{"compound": "Cu2Ga4(NH3)2Se7", "space_group": "Imm2", "method": "rev-vdW-DF2", "volume [Å³ per atom]": 17.7}
{"compound": "Li2Ni2Ga3", "space_group": "R3m", "method": "r2SCAN meta-GGA", "magnetic moment [μB per atom]": 0.00}
{"compound": "silicon carbide", "space_group": "P-3m1", "method": "HSE06 hybrid DFT", "volume [Å³ per atom]": 10.5, "observed": "SiC (R3m): volume 10.33 Å³/atom (diffraction)"}
{"compound": "Si2H2S3", "space_group": "Pmmn", "method": "a learned potential, on a structure that the potential relaxed and DFT didn't", "volume by a learned potential, on a structure that it relaxed and DFT didn't [Å³ per atom]": 20.92, "formation energy by a learned potential, on a structure that it relaxed and DFT didn't [eV per atom]": -0.489, "energy above rivals by a learned potential, on a structure that it relaxed and DFT didn't [meV per atom]": 39}